[r2SCAN meta-GGA] cubic SrCoZn3 (space group Pm-3m): volume-normalized absorption cross section of a small nanosphere in water (400–700 nm) = 19 μm²/μm³, volume-normalized absorption cross section of a small nanosphere in water (700–1350 nm) = 6.3 μm²/μm³
[r2SCAN meta-GGA] monoclinic Sr2ZnIn3 (space group Cm): elastic stiffness constant C11 = 74.8 GPa, elastic stiffness constant C12 = 21.7 GPa, elastic stiffness constant C13 = 18.3 GPa, elastic stiffness constant C22 = 86.6 GPa, elastic stiffness constant C23 = 25.7 GPa, elastic stiffness constant C33 = 76.2 GPa
[r2SCAN meta-GGA] hexagonal LaRuAl3 (space group P6_3/mmc): elastic stiffness constant C11 = 156 GPa, elastic stiffness constant C12 = 54.3 GPa, elastic stiffness constant C13 = 61.7 GPa, elastic stiffness constant C33 = 167 GPa, elastic stiffness constant C44 = 73.9 GPa
[r2SCAN meta-GGA] tetragonal PuCuIn5 (space group P4/mmm): V/N = 23.3 Å³/atom
[r2SCAN meta-GGA] TaVRu (space group I4mm): imaginary part of the interband dielectric function at 0.5 eV = 103, imaginary part of the interband dielectric function at 0.75 eV = 59, imaginary part of the interband dielectric function at 1 eV = 39, imaginary part of the interband dielectric function at 1.25 eV = 30, imaginary part of the interband dielectric function at 1.5 eV = 27, imaginary part of the interband dielectric function at 2 eV = 31
[r2SCAN meta-GGA] tetragonal MgInSn (space group I4mm): volume-normalized absorption cross section of a small nanosphere in water (400–700 nm) = 4.5 μm²/μm³, volume-normalized absorption cross section of a small nanosphere in water (700–1350 nm) = 1.3 μm²/μm³
[HSE06 hybrid DFT] monoclinic C14H12FNO2 (space group Pc): theoretical lowest direct bandgap = 3.66 eV, theoretical band gap with SOC = 3.62 eV
[r2SCAN+rVV10] InSn2Br5 (space group I4/mcm): per-atom electron population of the occupied In(5s) states = 2.0, In 5s-band center vs. VBM (occupied states) = -2.04 eV, per-atom electron population of the occupied In(5p) states = 0.8, per-atom electron population of the occupied Sn(5s) states = 1.9, Sn 5s-band center vs. VBM (occupied states) = -4.99 eV, per-atom electron population of the occupied Sn(5p) states = 1.5
[r2SCAN meta-GGA] rhombohedral Ca5Rh12Ga7 (space group R-3m): plasma frequency = 3.10 eV, RMS Fermi velocity = 3.27 ×10⁵ m/s, ρλ = 19.0 ×10⁻¹⁶ Ω m², min. plasma freq. = 2.68 eV, maximum plasma frequency = 3.80 eV, electrical resistivity times electron mean free path (ρ·λ) for transport along the best axis = 13.6 ×10⁻¹⁶ Ω m²
[r2SCAN meta-GGA] LaSnOS2 (space group P4/nmm): wavelength at the reflectance minimum = 460 nm, minimum reflectance of the dip = 20 %
[r2SCAN meta-GGA] Ba3Sc4O9 (space group R-3): elastic stiffness constant C11 = 248 GPa, elastic stiffness constant C12 = 84.8 GPa, elastic stiffness constant C13 = 60.2 GPa, elastic stiffness constant C33 = 279 GPa, elastic stiffness constant C44 = 44.1 GPa, elastic stiffness constant C14 = -6.9 GPa
[r2SCAN+rVV10] SrLaAgTe3 (space group C2/m): per-atom electron population of the occupied Ag(4d) states = 9.9, Ag 4d-band center vs. VBM (occupied states) = -3.82 eV, per-atom electron population of the occupied La(5d) states = 1.9, per-atom electron population of the occupied La(4f) states = 0.2, La 4f-band center vs. VBM (occupied states) = -1.30 eV, per-atom electron population of the occupied Te(5s) states = 1.8
[r2SCAN+rVV10] monoclinic Na3DyBi2Se6 (space group C2/m): shortest Dy–Se distance = 2.87 Å, shortest Bi–Se distance = 2.93 Å, shortest Na–Se distance = 2.99 Å
[r2SCAN meta-GGA] tetragonal CoPt15Zn4 (space group P4/mmm): EFG tensor eigenvalue V_zz for Co = -2.65 ×10²¹ V/m², electric field gradient asymmetry η at the cobalt nucleus = 0.00, Co quadrupolar coupling constant C_Q (absolute value) = 27.0 MHz, maximum cobalt nuclear quadrupole resonance (NQR) frequency = 5.78 MHz
[r2SCAN+rVV10] cubic PdBiSb (space group F-43m): V/N = 24.7 Å³/atom
[r2SCAN+U] NaLiUI6 (space group P-31c): EFG tensor eigenvalue V_zz for Na = -0.061 ×10²¹ V/m², electric field gradient asymmetry η at the sodium nucleus = 0.00, Na quadrupolar coupling constant C_Q (absolute value) = 0.152 MHz, maximum sodium nuclear quadrupole resonance (NQR) frequency = 0.076 MHz, EFG tensor eigenvalue V_zz for Li = -0.006 ×10²¹ V/m², electric field gradient asymmetry η at the lithium nucleus = 0.00
[r2SCAN meta-GGA] rhombohedral Zr4RhIr2 (space group R-3m): per-atom electron population of the occupied Zr(4d) states = 2.9, band center ε_4d − E_F of occupied Zr states = -2.90 eV, per-atom electron population of the occupied Rh(4d) states = 8.3, band center ε_4d − E_F of occupied Rh states = -3.30 eV, per-atom electron population of the occupied Ir(5d) states = 7.9, band center ε_5d − E_F of occupied Ir states = -3.78 eV
[r2SCAN meta-GGA] triclinic Li7OsO6 (space group P1): ΔH_f = -1.88 eV per atom
[r2SCAN meta-GGA] monoclinic Pd5Cu5Au2 (space group C2/m): ΔH_f = -0.10 eV per atom
[r2SCAN meta-GGA] GdB2 (space group P6/mmm): ΔH_f = -0.52 eV per atom
[HSE06 hybrid DFT] tetragonal La5AuSe8 (space group I-4): theoretical lowest direct bandgap = 2.11 eV, theoretical band gap with SOC = 1.47 eV, theoretical minimum vertical band gap in the presence of SOC = 2.05 eV
[r2SCAN meta-GGA] VMnFeGa (space group F-43m): magnetic polarization J = 0.96 T, spin polarisation at the Fermi level = -26 % [experiment: VMnFeGa (alloy, disordered L2_1-type Heusler, Fe/Mn mixed 50:50, Fm-3m): saturation moment per atom = 0.23 μB (5 K, isothermal magnetization)]
[r2SCAN meta-GGA] monoclinic WRh6Pt (space group C2/m): plasma frequency = 4.94 eV, RMS Fermi velocity = 3.36 ×10⁵ m/s, ρλ = 7.51 ×10⁻¹⁶ Ω m², min. plasma freq. = 4.68 eV, maximum plasma frequency = 5.28 eV, electrical resistivity times electron mean free path (ρ·λ) for transport along the best axis = 6.62 ×10⁻¹⁶ Ω m²
[r2SCAN meta-GGA] hexagonal MgVB4 (space group P6/mmm) (remark: metallic, and in good metals electrons carry most of the heat): bulk-to-shear modulus ratio = 1.09, compressional wave velocity = 10.7 km s⁻¹, transverse sound velocity = 6.89 km s⁻¹, average sound velocity = 7.56 km s⁻¹, Debye characteristic temperature = 1094 K, κ_min = 3.2 W m-1 K-1